## WC-type niobium nitride, (11-20) facet, slab thickness = 8.9 Å
GGA-PBE results
calculated bandgap energy: 0.00 eV
measured: bulk NbN (Fm-3m): band gap = 0 eV (a metal, no gap)